DFT results

Hf$_{2}$BN (R$\bar{3}$m)
functional: DFT (r2SCAN)
shear modulus: 136 GPa
Young's modulus: 339 GPa

RhSrSi$_{3}$ (I4mm)
functional: DFT (r2SCAN)
shear modulus: 50 GPa
Young's modulus: 130 GPa

Pb2MnTeO6 (R3)
functional: r²SCAN+U
shear modulus: 34 GPa
Young's modulus: 92 GPa

TlBiHf2(BO3)4 (R-3)
functional: DFT (r2SCAN)
shear modulus: 38 GPa
Young's modulus: 100 GPa

Ti$_{2}$BiKO$_{6}$ (P4mm)
functional: DFT (r2SCAN)
shear modulus: 41 GPa
Young's modulus: 102 GPa
measured: Ti2BiKO6 (alloy, P4mm): Young's modulus 120 GPa (dynamic mechanical analysis)

CuMgV2O7 (P2/c)
functional: r²SCAN+U
shear modulus: 37 GPa
Young's modulus: 97 GPa

Sc2ZrBC3 (P4/mmm)
functional: DFT-PBEsol
shear modulus: 89 GPa
Young's modulus: 230 GPa

V$_{3}$Na$_{2}$O$_{7}$ (P$\bar{3}$1c)
functional: r²SCAN+U
shear modulus: 31 GPa
Young's modulus: 78 GPa

Cu$_{3}$AgNa$_{2}$O$_{6}$ (C2/m)
functional: r²SCAN+U
shear modulus: 29 GPa
Young's modulus: 77 GPa

Sn$_{2}$InNi$_{3}$ (P6/mmm)
functional: DFT (r2SCAN)
shear modulus: 59 GPa
Young's modulus: 153 GPa

Cu3ZnGa2 (R3m)
functional: DFT (r2SCAN)
shear modulus: 30 GPa
Young's modulus: 82 GPa

Nb$_{6}$Mg$_{3}$O$_{11}$ (P$\bar{3}$m1)
functional: r²SCAN+rVV10
shear modulus: 95 GPa
Young's modulus: 246 GPa